Simulation summary

MgZnS2 (P-4m2), interstitial H / r²SCAN, against HSE06's band edges / defect donor level below the conduction band edge 1.46 eV / depth of the deepest CTL from the closest band edge 1.46 eV / acceptor energy level EA measured from the top of the valence band 2.35 eV / formation energy of interstitial H⁺ with the Fermi level at the valence band maximum -0.10 eV
BeGeAsP (Cc), B dopant on a Be site (BBe) / a hydrogen-like model (on r²SCAN's band mass) (remark: a hydrogen-like estimate) / HSE06 donor charge transition level below the conduction band minimum 0.04 eV / deepest defect transition level measured from the nearer of the VBM and CBM (HSE06) 0.04 eV
In8Cu7GeTe16 (I-4), without spin polarization / HSEsol / calculated energy band gap 0.0 eV
OsSi7O16 (C2) / r²SCAN / volume per atom 15 Å³ per atom
MoZrHf14O32 (P1) / r²SCAN (remark: the magnetic order is undecided) / site magnetic moment (max.) 1.08 μB / saturation magnetization 0.04 T / energy of the lowest non-ferromagnetic order relative to the ferromagnetic state 0.0 meV per magnetic atom
Y5Si3 (P63/mcm), (0001) surface / r²SCAN / electron work function 2.4 eV; vs observed: Y5Si3 (P63/mcm): work function 3.5 eV
ZnGaAlO4 (P4322) / r²SCAN / ρ_calc 5.44 g cm⁻³ / cohesive energy Ec 5.20 eV per atom
ZnHg2S3 (Cmc21) / QSGW / calculated energy band gap 1.7 eV
Nd3TaO7 (C2221), (110) surface / r²SCAN / surface energy 1.1 J m⁻²
magnesium pyroarsenate (C2) / r²SCAN / shear modulus G 54 GPa / modulus of elasticity 141 GPa
WInO4(010) surface (Cmmm) / r²SCAN+U / adsorption energy E_ads of H2O on a surface metal or metalloid cation -1.12 eV / adsorption energy E_ads of CO on a surface metal or metalloid cation -0.41 eV / ΔΔE_ads(CO − H2O) at a metal/metalloid ion site 0.71 eV
Au17La2(01-11) surface (R-3m) / r²SCAN / surface energy 0.9 J m⁻²
Al8Ga2CuAgS16 (I-4m2) / HSE / calculated energy band gap 2.9 eV
Y2GaS (Cmcm) / r²SCAN+rVV10 / net magnetization 0.0 μB/atom
chalcopyrite lithium indium telluride / DD-r²SCANH with spin-orbit coupling / calculated energy band gap 2.5 eV; vs observed: band gap 1.5 eV (tetragonal, direct)
Ir3Si (I4/mcm) / the RPA on the rivals' mixture (on r²SCAN's orbitals) / ΔE_RPA relative to the competing phase mixture 9 meV/atom
CePd7Au4 (P-1), (-121) surface / RPBE / surface energy 0.8 J m⁻²
SiP2O7 (P63/m) / r²SCAN+rVV10 / volume per atom 11 Å³ per atom; vs observed: SiP2O7 (P21/c): volume 11.01 Å³/atom (diffraction)
zinc-blende mercury telluride / HSE06+D3 / calculated energy band gap 0.0 eV; vs observed: band gap 0 eV (a semimetal, at an unstated temperature)
Y4Se7 (P-42m), (100) surface / r²SCAN+rVV10 / surface energy 0.7 J m⁻²
YTa2N4 (Cmcm), interstitial C / r²SCAN / C binding energy (one added atom) -2.56 eV / ΔV on adding one C atom 7.5 Å³ / change in total cell magnetisation on addition of one carbon atom 0.00 μB
aluminum tantalate (Pbcn), interstitial Co atom (Co_i) / the study of a defect (r²SCAN, against HSE06's band edges) / defect formation energy (DFE) with EF at the center of the band gap, under defect-favoring growth conditions 0.79 eV / interstitial formation energy at mid-gap (elemental reference) 0.79 eV
Co2O5As (I41/amd) / r²SCAN / net magnetization 0.0 μB/atom
CuFeO(PO4) (Pnma) / r²SCAN+U / bulk modulus K 153 GPa
Nb3AlN (Cmcm) / r²SCAN / net magnetization 0.0 μB/atom
BeCu2GeTe4 (I-4) / r²SCAN+rVV10 / bulk modulus K 60 GPa
MoGeSi (P4/nmm) / r²SCAN / volume per atom 14 Å³ per atom
Mn3Cd2O8 (C2/m) / r²SCAN / site magnetic moment (max.) 2.54 μB / saturation magnetization 0.00 T / energy of the lowest non-ferromagnetic order relative to the ferromagnetic state -2 meV per magnetic atom
Rh7Nb3 (Cmmm) / r²SCAN+rVV10 / formation enthalpy -0.6 eV per atom
BiPd6Sb (Pmma) / r²SCAN / bulk modulus K 148 GPa
SrZnB2O5 (P-1) / HSE / calculated energy band gap 5.6 eV
PbCuSm (P63mc) / r²SCAN / formation enthalpy -0.5 eV per atom